* B2Te5 [I4/m]: revPBE electron effective mass m* 0.32 m₀
* CrFeSb2 [P-3m1, #164]: PBE D(E) averaged from about 0.2 eV below to about 0.2 eV above E_F 0.770 states/eV per atom, average Fermi velocity 3.171 10⁵ m/s, DOS spin polarization near E_F 53.19 %, largest single-site spin moment (m_max) 2.624 Bohr magnetons
* Ga5AlP6 [Cm], +2.25% shear strain between [001] and [010]: PET-OMAD-S (machine-learned potential) ΔE vs. the undeformed cell 1.599 meV/atom, tangential stress 1.108 GPa
* Cd2Bi2S4IBr [Cm, #8], +1.2% (001) biaxial strain: HSE06@PBE theoretical lowest direct band-gap energy E_dir 2.475 eV
* Sr2AgO4 [I4/mmm, #139], +1.5% strain applied along the [100] axis: PBE length of lattice vector c 12.43 Å, crystallographic density D_x 5.454 g cm⁻³, average distance from each atom to its closest neighbor 2.157 Å, shortest bond length from Sr to its first coordination sphere 2.416 Å, maximum distance from Sr to its first-shell neighbors 2.932 Å, average Poisson strain -0.254 %
* CuTlO2 [P63/mmc, #194]: SevenNet-0 (machine-learned potential) formation energy per atom -0.61 eV atom⁻¹
* Ge3Si [P-4m2], -3% biaxial strain in the (100) plane, other dimensions held: rVV10 lowest optical phonon frequency at Γ (imaginary shown as negative) 75.72 cm⁻¹
* Zr3SnO8 [C2/m, #12]: WC theoretical energy band gap 2.35 eV
* GePbCSn [P3m1, #156], -1.5% (0001) biaxial strain: RPBE ΔE vs. the undeformed cell 4.189 meV/atom, mean biaxial stress (tension positive) -1.636 GPa
* pyrite-type ZnSe2 [Pa-3], -1% uniaxial strain along [110]: PBEsol crystallographic density D_x 6.122 g cm⁻³, average distance from each atom to its closest neighbor 2.455 Å, shortest bond length from Zn to its first coordination sphere 2.606 Å, maximum distance from Zn to its first-shell neighbors 2.635 Å, average Poisson strain 0.297 %
* TaMo2CN2 [Cm, #8], +0.8% (100) biaxial strain: PBEsol maximum distance from C to its first-shell neighbors 2.235 Å, strain along the (100) plane normal -0.440 %
* InGa5N6 [Cm, #8]: PBE electron effective mass m* 0.12 m₀
* HfMoO5 [C2/m, #12], -0.8% strain applied along the [100] axis: PBEsol ΔE vs. the undeformed cell 0.584 meV/atom, uniaxial stress σ (positive in tension) -1.591 GPa
* ordered GaAs0.875P0.125 [P3m1, #156], -1.6% (0001) biaxial strain: LDA ΔE vs. the undeformed cell 6.798 meV/atom, mean biaxial stress (tension positive) -3.090 GPa
* Zr2Al [I4/mcm, #140], -1% (001) biaxial strain: r2SCAN cell length a 6.750 Å, length of lattice vector c 5.472 Å, crystallographic density D_x 5.580 g cm⁻³, average distance from each atom to its closest neighbor 2.840 Å, shortest bond length from Zr to its first coordination sphere 2.892 Å, maximum distance from Zr to its first-shell neighbors 2.907 Å [observed: unstrained Zr2Al (I4/mcm): a = 6.854, c = 5.501 Å (powder, X-ray diffraction); unstrained Zr2Al (phase not stated): density 5.654 g/cm³ (X-ray density)]
* KCu2NbSe4 [Ama2, #40], 2 GPa: PW91 (remark: doubtful) electron effective mass m* 1.37 m₀